Simulation summary

formula; space group; case; method; result; lab value
PdPt6Ti; P4/mmm; at 15 GPa; HISS; lowest optical phonon frequency at Γ (imaginary shown as negative) 97.27 cm-1; -
V6WSn; Pm-3; -; GGA-PBEsol; volume 14 A^3/atom; -
Cu3N; Pm-3m; (110) in-plane biaxial strain of +1.6%; HSE; volume 14 A^3/atom; unstrained Cu3N (Pm-3m): volume = 13.87 Å³/atom (diffraction)
Al3As2Sb; I-4m2; -; HSE; ΔE_f -0.5 eV per atom; -
AlGaIn6Sb8; R3m; -; PET-OMAD-S (machine-learned potential); "lowest optical phonon frequency at Γ (imaginary shown as negative) 19.02 cm-1; average lattice thermal conductivity at 300 K 7.744 W m-1 K-1; in-plane (⊥ c) lattice thermal conductivity at 300 K 8.406 W m-1 K-1; c-axis lattice thermal conductivity at 300 K 6.419 W m-1 K-1; isotropic average of the lattice thermal conductivity tensor at 300 K in the absence of isotopic disorder 7.786 W m-1 K-1"; -
AuNa4I2Cl; P2/m; -; PBEsol+D3; m_e* 0.33 m_e; -
ZnHg2MgTe4; P-4m2; -; GGA-PBEsol; ΔE_f -0.4 eV per atom; -
NaSc2BiO6; R3; -; LAK; m_e* 0.71 m_e; -